{"formula": "defect chalcopyrite ZnAl2Se4", "case": "atoms: as cut", "experiment": "band gap 3.52 eV (13 K, optical energy gap)", "xc": "G0W0@r²SCAN", "theoretical E_g^QP (G₀W₀) [eV]": 3.97}
{"formula": "BaAu", "sg": "P-6m2", "case": "(20-21) surface", "xc": "GGA-PBE", "surface energy σ [J/m²]": 0.29}